First-principles data

compound, space group, case, functional, remark, result, lab value
TaCu2Al, P4/mmm, -, DFT (r2SCAN), doubtful, bulk resistivity at room temperature 28.9 μΩ·cm, -
cubic intermetallic TiIr₂Al, "Fm3̄m, #225", constrained to the TiCo₂Al lattice, DFT (r2SCAN), -, lowest zone-center optical phonon frequency (negative if imaginary) 136.8 1/cm, -
trigonal scandium gallium nitride Sc₂GaN₃, "P3̄m1, #164", -, DFT (PBEsol), -, C13 102.8 GPa; C33 429.5 GPa; C44 96.72 GPa; Poisson's ratio (Voigt–Reuss–Hill average) 0.272; v_L (polycrystal) 8.405 km s⁻¹; aggregate shear-wave velocity V_S 4.705 km s⁻¹, -
trigonal Ga₂In₄As₃Sb₃, "P3m1, #156", uniaxially strained by -0.5% along [11̄00], LAK, -, computed E_g 0.00 eV, -
monoclinic strontium zinc fluoride SrZnF₅, "C2/c, #15", -, DFT (PBEsol), -, volume per atom 15.7 Å³/atom, -
Hf2TiO6, C2/m, -, DFT (r2SCAN), -, "theoretical density 6.821 g/cm^3; mean nearest-neighbor separation 1.973 Å; a 6.142 Å; b-axis length 8.654 Å; lattice constant c 5.391 Å; ∠(a, c) of the conventional cell 121.7 deg", -
RbCuTe, P-6m2, -, PET-OMat-S (machine-learned potential), -, E_f -0.57 eV per atom, -
tetragonal intermetallic CaAg₂In, "P4/mmm, #123", -, vdW-DF-cx, -, average DOS within approximately ±0.2 eV of the Fermi level 0.463 states/eV per atom; Hill shear modulus 22.60 GPa; Young's modulus (Voigt–Reuss–Hill average) 60.11 GPa; C11 90.03 GPa; C12 37.47 GPa; C13 51.33 GPa, -
hexagonal lanthanum palladium aluminum silicide La₃PdAl₃Si₂, "P6̄2m, #189", -, HSE03, -, average DOS within approximately ±0.2 eV of the Fermi level 0.437 states/eV per atom, -
VMn3Ga2C2, P3m1, -, PET-OMat-S (machine-learned potential), -, lowest zone-center optical phonon frequency (negative if imaginary) 90.27 1/cm, -
tetragonal ordered Mg₀.₅Hg₀.₅S, "P4̄m2, #115", -, revM06, -, computed E_g 3.57 eV, -
hexagonal intermetallic Ti₂PdAgAl₂, "P6̄m2, #187", -, DFT (PBEsol), -, compression modulus 136 GPa, -
InGa4As2Sb3, R3m, -, DFT (r2SCAN), -, E_f -0.29 eV per atom, -
RbSe3Br, R3m, -, MACE-MPA-0 (machine-learned potential), -, volume per atom 35.4 Å³/atom, -
monoclinic Al₂AgO₃Cl, "Cm, #8", -, WC, -, computed E_g 1.64 eV, -
RuPtCoNi5, P4/mmm, -, DFT (r2SCAN), -, volume per atom 11.8 Å³/atom, -
monoclinic PbSnGe₄S₂Te₄, "Cm, #8", -, DFT (r2SCAN), -, reciprocal of the direction-averaged inverse hole effective mass 0.244 m0; Hill shear modulus 20.29 GPa; Young's modulus (Voigt–Reuss–Hill average) 50.07 GPa; highest Γ-point phonon frequency of the simulation cell 219.4 1/cm; mixing enthalpy with respect to P3m1 SnGe₂STe₂ and P3m1 PbGe₂STe₂ -2.238 meV per atom; Poisson's ratio (Voigt–Reuss–Hill average) 0.234, -
tetragonal osmium aluminum silicide Os₄Al₃Si, "P4/mmm, #123", -, HISS, -, compression modulus 289 GPa, -
orthorhombic intermetallic Sr₂Zn₃, "Immm, #71", -, DFT (PBEsol), -, average DOS within approximately ±0.2 eV of the Fermi level 0.567 states/eV per atom; Hill shear modulus 16.24 GPa; Young's modulus (Voigt–Reuss–Hill average) 41.63 GPa; isotropically averaged Drude plasma energy 3.846 eV; orientation-averaged ρλ product 19.12 10⁻¹⁶ Ω m²; Poisson's ratio (Voigt–Reuss–Hill average) 0.282, -
rhombohedral TaBSe, "R3̄m, #166", -, r2SCAN+D3(BJ), -, average DOS within approximately ±0.2 eV of the Fermi level 0.171 states/eV per atom, -
monoclinic yttrium(III) selenide, "C2/m, #12", biaxially strained by -3% in the (001) plane, SCAN0, -, computed lowest direct band-gap energy E_dir 3.556 eV, -
monoclinic iridium silver telluride IrAgTe₄, "P2/m, #10", at 1 gigapascals, BLYP, without LO-TO splitting, highest-frequency Γ mode without LO–TO splitting 176 1/cm, -
rhombohedral AuYSTe, "R3̄m, #166", -, DFT (PBEsol), -, electron band mass 0.49 m0, -
hexagonal aluminum niobium boride AlNb₂B₆, "P6/mmm, #191", constrained to the MgNb₂B₆ lattice, BEEF-vdW, -, average DOS within approximately ±0.2 eV of the Fermi level 0.267 states/eV per atom, -
MgAl2Se4, I-42m, -, DFT (r2SCAN), -, E_f -1.15 eV per atom, -
orthorhombic tantalum niobium silicide Ta₂NbSi₆, "C222, #21", -, DFT (r2SCAN), -, a 4.784 Å; b-axis length 8.287 Å; lattice constant c 6.563 Å; theoretical density 7.956 g/cm^3; mean nearest-neighbor separation 2.569 Å, -
NaCl-type strontium oxide, -, -, DFT (PBEsol), -, volume per atom 16.8 Å³/atom, "volume = 17.19 Å³/atom (298 K, diffraction)"
hexagonal strontium magnesium silicide SrMgSi₄, "P6/mmm, #191", -, DFT (PBEsol), -, phonon-limited basal-plane resistivity at 300 K 16.59 μΩ·cm; phonon-limited electrical resistivity ρ_c at 300 K 42.79 μΩ·cm; electron-phonon coupling constant λ 0.840; electron mean free path (EMFP) at 300 K 5.452 nm, -
RhNiHg2, P4/mmm, on the lattice of RhNiZn2, DFT (r2SCAN), -, lowest zone-center optical phonon frequency (negative if imaginary) 78.28 1/cm, -
CaZnSi2N4, I-4, -, WC, -, computed lowest direct band-gap energy E_dir 3.003 eV, -
rhombohedral ordered Cd₀.₆Hg₀.₄Se₀.₂Te₀.₈, "R3m, #160", -, SevenNet-0 (machine-learned potential), -, compression modulus 35 GPa, -
tetragonal intermetallic CaMgLi, "I4mm, #107", -, DFT (PBEsol), -, bulk resistivity at room temperature 15.0 μΩ·cm, -